First-principles data

tetragonal WAl (I4₁/amd) by r2SCAN => volume 15.2 Å³/atom
VReFe4 (F-43m), +1% biaxial strain in the (001) plane by r2SCAN (remark: doubtful) => volume 12.6 Å³/atom
tetragonal Sr₂Pd₃AuBi₄ (P4̄m2) by HSE06 => density of states within about 0.2 eV of the Fermi level 0.380 states/eV per atom
Sc2FeIn4Sn2 (I4/mmm) by HSE06 => volume 22.3 Å³/atom
C17H15NO4 (P1), -2% biaxial strain in the (001) plane by r²SCAN+D3(BJ) => volume 9.2 Å³/atom; vs experiment: unstrained C17H15NO4 (P1): volume = 10.02 Å³/atom (293 K, diffraction)
rhombohedral Sr₂AgO₂I (R3̄m) by SOGGA => lowest optical phonon at the zone centre (negative if imaginary) 52.14 cm⁻¹, mean electronic relative permittivity 4.353, onset of strong absorption (10 per μm) 3.134 eV, reflectance at 589 nm 15.98 %, refractive index at 589 nm 2.332, extinction coefficient at 589 nm 0.000
tetragonal Y₂PdMn₃Ga₄ (P4̄m2) by PET-OMat-S (machine-learned potential) => energy of formation -0.33 eV/atom
Mg3Nb6O11 (P-3m1), +0.75% biaxial strain in the (10-10) plane by GW (G₀W₀@r²SCAN) => computed band gap 1.12 eV
rhombohedral SnRhF₆ (R3̄) by r2SCAN => volume 14.3 Å³/atom
hexagonal Ca₃Ta₂O₃S₄ (P6₃) by r2SCAN => energy of formation -2.35 eV/atom
tetragonal In₄MnPd₅ (P4/mmm) by LDA (remark: not the ground state) => density of states within about 0.2 eV of the Fermi level 0.421 states/eV per atom, spin polarisation near the Fermi level -8.51 %, largest spin moment on one atom 3.781 μB
Tl2TeO4 (I4/mmm) by LDA => hole mass (harmonic mean over directions) 0.757 m_e